DFT results

formula, symmetry, system, theory, calculated band gap [eV], experimental value
ZnGaInO4, R3m, "under uniaxial strain of -4.5% in the [0001] direction, other dimensions fixed", optB88-vdW, 1.67, "unstrained ZnGaInO4 (R-3m): band gap = 3.27 eV (powder, optical gap)"
Hf3Ti2N5, C2/m, -, r2SCAN meta-GGA, 0.00, -
GaAlN2, P3m1, -0.75% biaxial strain in the (0001) plane, HSE06@PBE, 4.03, -
SnCs4S4, P-43m, "+3.6% (001) biaxial strain, out-of-plane dimension fixed", HSE06@PBE, 3.28, -
La2CdTiO6, Fm-3m, -, HSEsol, 3.27, -
ordered AlP0.5As0.5, R3m, uniaxial strain ∥ [0001]: +3%, HSE06@PBE, 1.92, -
ordered Ge0.125Si0.875C, P3m1, uniaxial strain ∥ [0001]: +1.5%, HSE06@PBE, 2.82, -
Ti2LaKO6, P4/mmm, "(001) biaxial strain, ε = -2.4%", HSE06 hybrid DFT, 3.50, -
CuCsSe2, Cmcm, -, PBE+D3, 0.83, -
Bi2SbSe3, P3m1, on the lattice of Bi2SbTe3, HSEsol, 0.00, -
Hf3SSe5, P3m1, pressure: 4 GPa, r2SCAN+rVV10, 0.43, -
Mo5NbN6, C2/m, uniaxial strain ∥ [001]: -1.5%, r2SCAN meta-GGA, 0.00, -
PdIrGe, P63/mmc, -, r2SCAN+rVV10, 0.00, -
Ni2V, I4/mmm, -, DFT (PBE), 0.00, -
PBr3, P63, -, r2SCAN+D3(BJ), 3.32, -
TiCrO3, R32, +1% biaxial strain in the (0001) plane, DFT (PBE), 0.00, -